Computed values

In the lab, YAlO3 (P63/mmc) shows a volume of 12.34 Å³/atom (diffraction). According to PBEsol, YAlO3 [R32] has a V/N of 11 Å3/atom.
According to r2SCAN, Ta3CS2 [#38] has a calculated density of 10.98 g cm⁻³, an average nearest-neighbour interatomic distance of 2.234 angstrom, a length of lattice vector a of 6.361 angstrom, a b of 9.872 angstrom, a unit cell dimension c of 5.961 angstrom and a ⟨d⟩ from the S site to its 5 NNs of 2.498 angstrom.
According to PBEsol, Ho2O2Te [#164] (lattice parameters set to Ho2O2Se values) has an average nearest-neighbour interatomic distance of 2.341 angstrom and a ⟨d⟩ from the Te site to its 6 NNs of 3.000 angstrom.
At the CHGNet 0.3.0 (machine-learned potential) level, GeSi3 [P21/m] shows a V/N of 21 Å3/atom.
In experiments on SiO2 (P6222) at ambient pressure, the volume is 13.23 Å³/atom (diffraction). According to PBEsol, SiO2 [P6222] (at 9 GPa) has a V/N of 13 Å3/atom.
In the lab, PbS (Fm-3m) shows a hole mass of 0.1 m_e (approximate). At the r2SCAN level, galena (PbS) [Fm-3m] shows a m_h* (harmonic average over directions) of 0.142 m_0.
According to PBE0, Al4TeSe2S [P3m1] (+1.5% biaxial strain in the (0001) plane, other dimensions held) has a computed E_g (direct) of 2.812 eV.
Measurements on unstrained LiBr (NaCl structure, Fm-3m) find a shear modulus of 15.02 GPa (polycrystal, 298 K, Voigt-Reuss-Hill average of single-crystal constants, from single-crystal elastic constants), a Young's modulus of 37.67 GPa (polycrystal, 298 K, Voigt-Reuss-Hill average of single-crystal constants, from single-crystal elastic constants) and a Poisson's ratio of 0.255 (polycrystal, 298 K, Voigt-Reuss-Hill average of single-crystal constants, from single-crystal elastic constants). At the PET-MAD-S 1.6 (machine-learned potential) level, LiBr [Fm-3m] (on the lattice of LiCl) shows a VRH shear modulus G of 35.50 GPa, an E_Hill of 89.69 GPa, a C11 of 121.5 GPa, a C12 of 33.92 GPa, a C44 of 30.84 GPa and an isotropic Poisson ratio (VRH) of 0.263.
According to r2SCAN, YScIn2N4 [Pm] (-1.5% biaxial strain in the (001) plane) has a V/N of 13 Å3/atom.
According to PW91, Fe2Co2Pd3Ni [#10] (+1.6% equibiaxial strain in (001)) has a V/N of 13 Å3/atom.
According to PW91, KLaFeBiO6 [#216] has a total magnetic moment per atom of 0.3 μB/atom.
In experiments on unstrained PbHfO3 (perovskite, Pbam), the band gap is 3.4 eV (optical measurement). At the PBE level, PbHfO3 [#160] (+1% equibiaxial strain in (0001)) shows a computed E_g (direct) of 3.018 eV.
At the PBEsol level, ordered MgS0.5Te0.5 [#123] (at 8 GPa) shows a V/N of 20 Å3/atom.
At the PBEsol level, CdCuO2 [P3m1] (+2.4% uniaxial strain along [0001], other dimensions held) shows a computed bandgap energy of 0.0 eV.
According to rev-vdW-DF2, In2NP [R-3m] has a V/N of 17 Å3/atom.
In experiments on Co0.75Mn0.25 (alloy, Fm-3m), the ordered moment is 0.6 μB (for Co, average moment). According to LDA, MnCo3 [Pm-3m] has a density of states within about 0.2 eV of the Fermi energy of 1.951 states/eV per atom, a ⟨v_F⟩ of 2.169 10⁵ m/s and a maximum site-projected spin moment of 0.000 Bohr magnetons.
In the lab, PdS (P42/m) shows a formation enthalpy of -0.39 eV/atom (298 K). At the r2SCAN level, PdS [#194] shows an enthalpy of formation of -0.3 eV per atom.
According to PBE+U, KTl2Mn2F7 [#139] has a V/N of 17 Å3/atom.
As measured, Ag2F (P-3m1) has a formation enthalpy of -210.9 kJ/mol, or -0.7286 eV/atom (298 K). According to PBE, silver subfluoride (Ag2F) [#164] has an enthalpy of formation of -0.7 eV per atom.
At the SevenNet-0 (machine-learned potential) level, PtHgO2 [#14] (+1% [010] uniaxial strain) (remark: doubtful: it relaxed to a cell whose proportions differ from the given one's by over 8%) shows an elastic strain energy of 0.132 meV atom⁻¹ and an axial stress under uniaxial loading (tensile positive) of 0.283 GPa.
According to PET-MAD-S 1.6 (machine-learned potential), Tl3ClBr2 [#187] (-1.2% equibiaxial strain in (0001)) (remark: without LO-TO splitting) has a maximum zone-center phonon frequency (no LO-TO splitting) of 144 cm^-1.
At the PBEsol level, a sheet of BiSbSe3 (biaxial in-plane strain ε = -1.2%) shows an effective mass of electrons of 0.11 m_0.
In experiments on unstrained NbN (phase not stated), the band gap is 0 eV (a metal, no gap). At the PBE level, WC-type NbN (-2.4% equibiaxial strain in (10-10), other strain components zero) shows a computed bandgap energy of 0.0 eV.
At the vdW-DF-cx level, LiNbO3 [R-3] (on the lattice of LiAsO3) shows a m_h* (harmonic average over directions) of 1.978 m_0.
At the MACE-MPA-0 (machine-learned potential) level, Ti4In2CN [#164] (+1.5% [11-20] uniaxial strain) shows an elastic strain energy of 2.191 meV atom⁻¹ and an axial stress under uniaxial loading (tensile positive) of 3.110 GPa.
At the PBEsol level, MgBi [P-6m2] (+2% biaxial strain in the (0001) plane) shows a density of states within about 0.2 eV of the Fermi energy of 0.530 states/eV per atom, a ⟨v_F⟩ of 9.680 10⁵ m/s and a direction-averaged in-plane stress σ_ip (positive for tension) of -0.102 GPa.
At the PBE level, ordered Sn0.5Si0.5O2 [#3] shows an effective mass of electrons of 0.52 m_0.
According to r2SCAN, CdSiCS [P3m1] (-1% uniaxial strain along [0001]) has an effective mass of electrons of 0.32 m_0.
In the lab, Te (A8, hexagonal, P3121) at ambient pressure shows a = 4.457, c = 5.927 Å (298 K). In the lab, Te (hexagonal-rhombohedral, metallic, P3121) at ambient pressure shows a density of 6.24 g/cm³. At the PBE+D3(BJ) level, trigonal Te (at 6 GPa) shows a length of lattice vector a of 4.066 angstrom, a unit cell dimension c of 5.957 angstrom, a calculated density of 7.455 g cm⁻³, an average nearest-neighbour interatomic distance of 2.919 angstrom, a shortest Te–X distance (X in the first shell) of 2.919 angstrom and a first-shell Te bond distance (max.) of 2.919 angstrom.
At the PBE level, TaNbCN [P4/mmm] shows an enthalpy of formation of -0.8 eV per atom.
At the PBE+U level, Ca3CoGe2O8 [#15] shows a maximum site-projected spin moment of 2.730 Bohr magnetons.
According to PBEsol, CaZn2P2 [#164] (-1.5% equibiaxial strain in (11-20)) (remark: doubtful) has a static relative permittivity of 18.